r²SCAN run on CuTi31N32 (Pm-3m), spin-paired calculation finished: cell volume per atom = 9 A^3/atom
r2SCAN+U+rVV10 run on NaNi2CoO6 (I4_1/amd) finished: cell volume per atom = 10 A^3/atom
r2SCANh run on KNa2Cu2AgP2 (C2/m) finished: cell volume per atom = 21 A^3/atom
r²SCAN run on SrSc2RuGe (P4/nmm) finished: cell volume per atom = 23 A^3/atom
r²SCAN run on Sc8Se3S4 (C2/m) finished: cell volume per atom = 20 A^3/atom
r²SCAN run on AlReO4 (P21/c) finished: cell volume per atom = 10 A^3/atom
r2SCANh run on Bi2Ti5Sn17O48 (C2/m) finished: cell volume per atom = 12 A^3/atom
r²SCAN run on MnFe2Hg (P4/nmm) finished: cell volume per atom = 15 A^3/atom
r²SCAN run on KRh3O6 (P6_3/m) finished: cell volume per atom = 15 A^3/atom
r²SCAN run on K5Li3BaMgNi2As4S4 (P-1) finished: cell volume per atom = 24 A^3/atom
r2SCAN+rVV10 run on rock-salt NaF (Fm-3m) finished: cell volume per atom = 12 A^3/atom; vs experiment: volume = 12.44 Å³/atom (303 K, diffraction)
r²SCAN run on Zr2BeGe2SiSe (P4/nmm) finished: cell volume per atom = 17 A^3/atom
r²SCAN run on SrPd5Pt3TlSi8 (P1) finished: cell volume per atom = 18 A^3/atom
r2SCAN+rVV10 run on RbNa2Al4Ti6N13 (P3m1) finished: cell volume per atom = 11 A^3/atom
r²SCAN run on Sr3Cu4Tc2O5S4 (C2/m) finished: cell volume per atom = 15 A^3/atom
r²SCAN run on YAl4C3N (C2/m) finished: cell volume per atom = 12 A^3/atom